Simulation summary

ordered W0.5Mo0.5SSe (Cm, no. 8), +1.5% equibiaxial strain in (100) by r2SCAN+D3(BJ) => volume 19.7 Å³/atom
FeNi2O4 (Fd-3m, no. 227), -0.75% equibiaxial strain in (001) by DFT-PBEsol (remark: doubtful) => volume 9.1 Å³/atom
NiPPd2 (I-4, no. 82) by DFT-PBE => volume 13.4 Å³/atom
FeSbO4 (iron antimonate) (F222, no. 22), +0.8% equibiaxial strain in (100) by CHGNet 0.3.0 (machine-learned potential) => volume 13.2 Å³/atom
Al2Ga2GeO8 (C2/m, no. 12), P = 3 GPa by PET-OMAD-S (machine-learned potential) => volume 10.1 Å³/atom
SnP (tin monophosphide) (P6_3/mmc, no. 194), starting from the wurtzite structure by DFT-PBE => volume 26.2 Å³/atom
AlFeO6Sb2 (Pmm2, no. 25) by DFT-PBEsol (remark: not the ground state) => volume 12.1 Å³/atom
MgTiO3 (magnesium titanate) (P4mm, no. 99), P = 15 GPa by PET-OMAD-S (machine-learned potential) => volume 10.6 Å³/atom; vs measured: MgTiO3 (R-3) at ambient pressure: volume = 10.26 Å³/atom (diffraction)
OW3 (P-31c, no. 163) by DFT-PBEsol => volume 13.4 Å³/atom
CuZr (Pm-3m) by DFT-PBE => volume 17.5 Å³/atom
ordered GaP0.5As0.5 (P3m1, no. 156), +3% equibiaxial strain in (0001) by GFN1-xTB (tight binding) => volume 24.2 Å³/atom
Co5Fe3 (Pmm2, no. 25) by MEAM (force field) => volume 11.4 Å³/atom
ordered GaAs0.75Sb0.25 (R3m, no. 160), -1.6% equibiaxial strain in (0001) by GFN1-xTB (tight binding) => volume 24.7 Å³/atom
Be5O6Zn (Cm, no. 8), +2% equibiaxial strain in (001) by SevenNet-0+D3(BJ) (machine-learned potential) => volume 7.8 Å³/atom
F3HgRb (Pm-3m, no. 221) by CHGNet 0.3.0 (machine-learned potential) => volume 19.7 Å³/atom; vs measured: volume = 17.86 Å³/atom (diffraction)
ordered Nb0.5Ta0.5VSi2 (Pmmm, no. 47) by DFT-PBEsol => volume 14.1 Å³/atom
In5AlN6 (P31m) by GFN1-xTB (tight binding) => volume 16.5 Å³/atom
SrTiO3 (strontium titanate) (Amm2, no. 38) by SevenNet-0 (machine-learned potential) => volume 12.4 Å³/atom; vs measured: SrTiO3 (Pm-3m): volume = 11.85 Å³/atom (diffraction)
KNdTe2 (R-3m, no. 166) by MACE-MPA-0 (machine-learned potential) => volume 38.5 Å³/atom; vs measured: volume = 36.97 Å³/atom (diffraction)
Cu2CoSnSe4 (copper cobalt tin selenide) (Fmm2, no. 42), uniaxial [001] strain of -3% by MACE-MPA-0 (machine-learned potential) => volume 22.8 Å³/atom; vs measured: unstrained Cu2CoSnSe4 (I-42m): volume = 22.72 Å³/atom (diffraction)
BaHfO6PbZr (I-4, no. 82) by MACE-MPA-0 (machine-learned potential) => volume 14.8 Å³/atom
Ba6SiGeO10 (I-42m), -0.5% biaxial strain in the (110) plane by rigid-ion Morse (force field) => volume 17.2 Å³/atom
Co10Fe2Mn2NiPd (I4/mmm, no. 139), -1% equibiaxial strain in (001) by DFT-PBEsol => volume 10.7 Å³/atom
AlB2-type scandium diboride (P6/mmm, no. 191) by DFT-PBEsol => volume 9.9 Å³/atom; vs measured: volume = 10.08 Å³/atom (diffraction)